Crystal  Space group  Case  Method  Remark  Result  observed
In2NP  #156  -  DFT (PBE)  -  density 5.433 g/cm³; avg. NN distance rNN 2.295 angstrom; unit cell dimension a 3.877 angstrom; unit cell dimension c 6.448 angstrom; average In-site bond length (first coordination sphere) 2.284 angstrom  -
Pb2TiRuO6  P4/mmm  -  DFT (r2SCAN)  doubtful  spin polarization near the Fermi level -71.92 %; maximum spin magnetic moment on a single atom 1.089 μB  -
GeSiO4  Cmmm  -0.75% biaxial strain in the (001) plane  PBE0@PBE  -  calculated direct band gap 5.381 eV  -
ordered Sn0.5Ge0.5S0.25Se0.75  #6  -  GW (G₀W₀@PBE)  -  calculated band-gap energy 0.8 eV  -
Li5GaN2Te  #123  -  DFT (LDA)  -  min. optical phonon freq. at Γ (imag. as negative) 83.78 cm⁻¹  -
rock-salt TiN  Fm-3m  -  optB88-vdW  -  V/N 10 Å^3/atom  volume 9.49 Å³/atom (diffraction)
WP (tungsten phosphide)  #187  -  PET-OMAD-S (machine-learned potential)  -  K0 244 GPa  -
tetragonal perovskite lead titanate  -  -  DFT (PBE)  -  static k value 33  static permittivity 190 (ceramic, bulk)
ordered Ba0.5Sr0.5Al4  #65  -  SevenNet-0 (machine-learned potential)  -  G_Hill 14.05 GPa; polycrystalline Young's modulus (Hill) 38.34 GPa; Hill-averaged Poisson ratio 0.364; longitudinal wave velocity of the polycrystalline aggregate 4.558 km/s; transverse elastic wave velocity in the polycrystal 2.107 km/s; Debye characteristic temperature from elastic data 248.0 K  -
TaW3  #166  -  DFT (PBE)  -  DOS within ~0.4 eV of EF 1.034 states/eV per atom  -
Sr2HfNbO6  I4/m  -  DFT (LDA)  -  total density of states (TDOS) at EF 0.230 states/eV per atom  -
sillimanite (Al2SiO5)  #62  -  DFT (PBEsol)  -  formation energy -3.0 eV atom⁻¹  formation enthalpy -2586.1 kJ/mol (sillimanite, 298 K, assessed for consistency with phase equilibria)